First-principles data

crystal, symmetry, system, method, result, experiment
Mg2KAlTe4, I-42m, -, DFT-HSE06, calculated density 3.714 g cm⁻³; mean nearest-neighbor separation 2.757 Å; lattice parameter along the a axis 7.236 Å; c lattice constant 10.68 Å; mean distance between the potassium site and the 4 closest atoms 3.347 Å, -
CaTe, Pm-3m, at 1 GPa, DFT-HSE06, calculated band gap 0.4 eV, CaTe (Fm-3m) at ambient pressure: optical gap = 4.1 eV
WCo3CuAl3, P4mm, -, MACE-MPA-0 (machine-learned potential), Hill shear modulus 41.22 GPa; Young's modulus (Voigt–Reuss–Hill average) 114.5 GPa; elastic tensor component C11 188.2 GPa; elastic tensor component C12 183.7 GPa; elastic tensor component C13 154.2 GPa; elastic tensor component C33 189.1 GPa, -
SrPdBr6, R-3, -, DFT (LDA), calculated band gap 0.8 eV, -